Computed values

Calculations on GaIn6Sb2As5 [R3m] with PBEsol yield a bulk modulus K of 53 GPa.

Calculations on Ga2Al2PSbAs2 [Fmm2] with GFN1-xTB (tight binding) yield a polycrystalline shear wave velocity of 2.419 km s⁻¹ and an elastic Debye temperature θD of 281.9 K.

Calculations on MgPb3S2Se2 [R-3m] with PET-OMAD-S (machine-learned potential) yield a V/N of 24.8 Å^3/atom.

Calculations on TaTi2W2Mo [Amm2] with r2SCAN yield a calculated density of 12.54 g/cm^3, a mean NN distance of 2.734 Å, a lattice parameter a of 3.185 Å, a unit-cell parameter b of 4.508 Å, a cell length c of 13.65 Å and an average distance from the Ti site to its first coordination shell of 2.890 Å.

Calculations on ordered Mg0.2Cd0.2Zn0.6S [R3m] (under biaxial strain of +1% in the (0001) plane) with r²SCAN+D4 yield a V/N of 21.3 Å^3/atom.

Experiment gives unstrained AlCuSe2 (I-42d) a band gap of 2.6 eV. Calculations on chalcopyrite AlCuSe2 [I-42d] (+2% biaxial strain parallel to (100), zero out-of-plane strain) with HSE06 yield a calculated bandgap of 2.11 eV.

With PBEsol, we obtain for AgFrS [Cmcm] a lowest Γ-point phonon frequency excluding acoustic modes (imaginary reported as negative) of 25.09 cm^-1, an average ε∞ of 4.348 and an orientationally averaged refractive index in the long-wavelength limit of 2.085.

With PBEsol, we obtain for Sn2CuCo [I-4m2] a lowest Γ-point phonon frequency excluding acoustic modes (imaginary reported as negative) of 49.75 cm^-1.

With HSE06, we obtain for IrNbW2 [Ama2] a ΔEf of -0.17 eV per atom.

With HSE06+D3, we obtain for gamma′-GaSe [R-3m] (under biaxial strain of -1.5% in the (0001) plane) a lattice strain perpendicular to the (0001) planes of 0.826 %.

With PBEsol, we obtain for Pb3Ge7 [R3m] a V/N of 27.1 Å^3/atom.

Experimentally, Mg0.25Zn0.75O (alloy, wurtzite, P63mc) has a band gap of 3.8 eV (film, 300 K, optical absorption). With r2SCAN, we obtain for ordered Mg0.25Zn0.75O [R3m] a calculated bandgap of 1.56 eV.

With mBEEF, we obtain for InCr2B [P63/mmc] a ΔEf of 0.24 eV per atom.

With HSE06, we obtain for NdCd2Mg [Fm-3m] (remark: doubtful: the run may have ended in a false, metastable or unconverged electronic or spin state) an electronic density of states near the Fermi level (within about 0.4 eV) of 1.258 states/eV per atom, a spin polarization ratio near the Fermi energy of 58.58 % and a highest spin magnetic moment among all atomic sites of 3.675 μB.

Calculations on ordered CdBeS0.5Se1.5 [P3m1] with PBEsol yield a lowest Γ-point phonon frequency excluding acoustic modes (imaginary reported as negative) of 27.00 cm^-1.

Calculations on Ra4AsP3H4 [R3m] with PET-MAD-S 1.6 (machine-learned potential) yield a V/N of 26.6 Å^3/atom.

Calculations on Mn3MgSTe3 [Amm2] with PBEsol (remark: not the ground state) yield a net spin moment of 1.87 μ_B/atom.

With r2SCAN, we obtain for Al3AgAs2Te2 [P-4m2] (under biaxial strain of +0.8% in the (100) plane) (remark: doubtful) an average ε∞ of 8.024 and an orientationally averaged refractive index in the long-wavelength limit of 2.833.

With r²SCAN+rVV10, we obtain for Zr2Ta3Al [Cmmm] (remark: doubtful: the cell and its end members may not have kept one structure) a ΔE_mix vs. Cmmm Ta5Al and Cmmm Zr5Al of 125.0 meV per atom.

With GW (G0W0@r²SCAN), we obtain for TiBaF6 [R-3m] a calculated smallest valence-to-conduction band gap at the same k-point of 8.672 eV.

With DD-PBE0, we obtain for ordered Mg0.5Zn0.5KF3 [Fm-3m] (lattice fixed to that of MgZnTl2F6) a calculated smallest valence-to-conduction band gap at the same k-point of 11.48 eV.

With r2SCAN, we obtain for AuAg2K3F6 [C2/m] a calculated density of 4.224 g/cm^3, a mean NN distance of 2.162 Å, a unit-cell parameter b of 11.30 Å, a cell length c of 7.211 Å, a ∠(a, c) of the conventional cell of 107.7 deg and a mean distance d_avg of the 6 nearest atoms from the K site of 2.591 Å.

Calculations on AgPt3Ru2 [P4/mmm] with r2SCAN yield a lowest Γ-point phonon frequency excluding acoustic modes (imaginary reported as negative) of 61.42 cm^-1.

With OFR2, we obtain for ZrAlCN [R3m] an electronic density of states near the Fermi level (within about 0.2 eV) of 0.040 states/eV per atom.

With GAM, we obtain for rhombohedral double perovskite BiBa2SbO6 a ΔEf of -1.85 eV per atom.

With PET-OMAD-S (machine-learned potential), we obtain for AgCuLiCsBr4 [C2] a V/N of 30.9 Å^3/atom.

Calculations on Lu2MgGeO6 [R3] with r2SCAN yield a calculated smallest valence-to-conduction band gap at the same k-point of 5.031 eV.

Calculations on SrPbS2 [P4/mmm] with HSE06 yield a calculated bandgap of 1.26 eV.

With SevenNet-l3i5 (machine-learned potential), we obtain for InTi4C2Se [P-6m2] a c44 of 58.69 GPa, a VRH Poisson's ratio of 0.291, an aggregate compressional wave velocity VP of 6.269 km s⁻¹, a polycrystalline shear wave velocity of 3.406 km s⁻¹ and an elastic Debye temperature θD of 464.3 K.

Calculations on ordered Cs1.5Rb0.5Se [P-4m2] with PBEsol+D3(BJ) yield an average ε∞ of 3.551, an orientationally averaged refractive index in the long-wavelength limit of 1.885 and an extraordinary minus ordinary refractive index of 0.000.

As measured, NaHF2 (R-3m) has a refractive index of 1.26 (at 589 nm, middle principal value). With G0W0+BSE, we obtain for NaHF2 [Pnnm] a binding energy of the lowest zero-momentum exciton of 2.367 eV, a lowest bright exciton energy of 10.17 eV and a n(589 nm) with excitonic effects of 1.315.

Calculations on SnAlRe [P4/nmm] with PBEsol yield a G_VRH of 110.6 GPa, a Young's modulus (Voigt–Reuss–Hill average) of 271.5 GPa, a c11 of 284.6 GPa, a c12 of 119.3 GPa, a c13 of 113.0 GPa and a c33 of 239.0 GPa.